Simulation summary

[r²SCANh] Rb2MgCdF6 (space group Fm-3m): theoretical E_gap = 6.94 eV
[HSE06 hybrid DFT] LuInH4F2 (space group I4/mmm): CBM effective mass = 0.33 m0
[MS-PBEl] tetragonal HfNb2Cu (space group P4/mmm, no. 123): volume = 17.3 Å³ per atom
[DFT (PBEsol)] tetragonal Cs2HI (space group P4/mbm, no. 127) (remark: without LO-TO splitting): maximum zone-center phonon frequency (no LO-TO splitting) = 612 cm⁻¹
[DFT (PBEsol)] ZrRhAs (space group P4/nmm) (remark: without LO-TO splitting): maximum zone-center phonon frequency (no LO-TO splitting) = 251 cm⁻¹
[HSE06 hybrid DFT] cubic barium lead oxide (space group Pm-3m, no. 221): volume = 15.6 Å³ per atom [measured: BaPbO3 (C2/m): volume 15.47 Å³/atom (diffraction)]
[DFT (PBEsol)] InGa2TeSe2, sheet, +3% uniaxial strain in its plane, at right angles to a shortest lattice vector (remark: doubtful): EA = 4.14 eV
[DFT (PBEsol)] hexagonal Nb2SiC (space group P6_3/mmc, no. 194): volume = 13.6 Å³ per atom
[OFR2] cubic LiCu3 (space group Pm-3m, no. 221): theoretical E_gap = 0.00 eV
[r²SCAN+D3(BJ)] triclinic C12H12Br2Cl2CuN2 (space group P-1, no. 2), -1.5% biaxial strain in the (001) plane: volume = 11.7 Å³ per atom [measured: unstrained C12H12Br2Cl2CuN2 (P-1): volume 12.40 Å³/atom (111 K, diffraction)]
[HSE06+BSE] InPbGaF6 (space group P312): median optical transition energy E_med = 5.505 eV
[DFT (PBEsol)] Ni2CuSn (space group Amm2): R at 589 nm = 52.55 %, index of refraction at 589 nm = 2.278, extinction coefficient at 589 nm = 2.908, index of refraction at 193 nm = 1.597, extinction coefficient at 193 nm = 2.150
[HSE06 hybrid DFT] tetragonal neptunium (space group P4/nmm, no. 129) (remark: doubtful): average Fermi velocity = 3.389 10⁵ m/s
[HSE06 hybrid DFT] trigonal PtAg3Au3In5 (space group P3m1, no. 156): density of states within about 0.4 eV of the Fermi energy = 0.327 states/eV per atom
[EAM (force field)] tetragonal NiAl4 (space group I4/m, no. 87), -1.2% biaxial strain in the (001) plane: ΔE vs. the undeformed cell = 1.442 meV/atom, average in-plane normal stress (+ tensile, − compressive) = -1.466 GPa
[r2SCAN meta-GGA] PtNi5Si6 (space group Pmm2): volume = 12.0 Å³ per atom
[r2SCAN meta-GGA] triclinic Cs2BaO2 (space group P-1, no. 2): theoretical E_gap = 1.59 eV
[r2SCAN meta-GGA] orthorhombic FeMnNi3 (space group Cmcm, no. 63), at 5 GPa: density of states within about 0.2 eV of the Fermi energy = 0.497 states/eV per atom, spin polarization near EF = -42.15 %, maximum local spin moment = 3.684 Bohr magnetons
[r²SCAN+rVV10] monoclinic C4H7N3Se2 (space group P2_1/c, no. 14) (remark: doubtful: the cells may differ in a second way, such as a distortion that only some of them made, so their differences needn't come from the stated change): volume = 11.6 Å³ per atom
[optB88-vdW] LiCuAg3Zn4 (space group Imm2), +1% biaxial strain in the (010) plane: density of states within about 0.2 eV of the Fermi energy = 0.272 states/eV per atom
[rev-vdW-DF2] orthorhombic molybdenum diphosphide (space group Cmc2_1, no. 36): density of states within about 0.2 eV of the Fermi energy = 0.173 states/eV per atom
[HSE06 hybrid DFT] triclinic ordered Sc0.4In0.2Al0.4N (space group P-1, no. 2), on the lattice of Sc2InGa2N5: theoretical E_gap = 3.00 eV
[r²SCAN+SOC] tetragonal ZrIr6Al (space group P4/mmm, no. 123), -2% uniaxial strain along [001]: density of states within about 0.2 eV of the Fermi energy = 0.745 states/eV per atom, ΔE vs. the undeformed cell = 4.409 meV/atom, σ_uniaxial (tensile > 0) = -4.810 GPa
[HSE06 hybrid DFT] double perovskite barium iron molybdenum oxide (space group Fm-3m, no. 225) (remark: doubtful): theoretical E_gap = 0.00 eV